Calculated properties

V$_2$NiCoSb$_4$ (P$\bar{3}$m1), +1.5% equibiaxial strain in (0001) / DFT-r2SCAN / energy relative to the unstrained cell 3.690 meV/atom / mean in-plane stress, positive in tension 2.167 GPa
BiSb3P4Te4 (P1) / r2SCAN+D3(BJ) (remark: doubtful) / mean electronic relative permittivity 13.26 / long-wavelength refractive index (mean over directions) 3.642
Bi2O2Se (I4/mmm) / DFT-PBEsol / volume 18 Å³/atom; vs measured: volume 18.49 Å³/atom (diffraction)
6H-ZnS, +1.5% [11$\bar{2}$0] uniaxial strain / DFT-HSE06 / mean transverse strain -0.444 %
C$_{34}$H$_{44}$ (P$\bar{1}$) / DFT (LDA) (remark: doubtful) / hole mass (harmonic mean over directions) 6.702 m_e
Al$_2$TeS (P4/mmm) / DFT (LDA) / volume 21 Å³/atom
GeSb$_4$Se$_7$ (P$\bar{3}$m1), under an applied pressure of 4 GPa / r2SCAN+rVV10 / change in volume -7.578 %
Fe$_7$Co (Fm$\bar{3}$m) / SevenNet-0 (machine-learned potential) / energy of formation -0.1 eV/atom
Sr2CdGeN (P21/m) / DFT-r2SCAN (remark: without LO-TO splitting) / top optical phonon 482 cm-1
Mg$_6$S$_5$Te (R3) / HLE17 / computed smallest direct gap 3.748 eV
Co$_7$Nb$_2$ (C2/m), under an applied pressure of 15 GPa / mBEEF / computed band gap 0.0 eV
C$_4$H$_5$N$_3$O$_2$ (P1), -2% [010] uniaxial strain / DFT-r2SCAN / computed band gap 2.5 eV
SnCuAu$_2$ (Fm$\bar{3}$m), under an applied pressure of 6 GPa / WC / computed band gap 0.0 eV
LaBaO (P4/nmm) / MS-B86bl (remark: doubtful: it includes the strain energy of another functional's geometry) / energy of formation -1.8 eV/atom
Mo$_2$Cr$_4$V (R$\bar{3}$m) / DFT (LDA) / density of states within about 0.2 eV of the Fermi level 0.616 states/eV per atom
Co$_2$PtSc (P4/mmm), parallel spins / DFT-PBEsol / volume 13 Å³/atom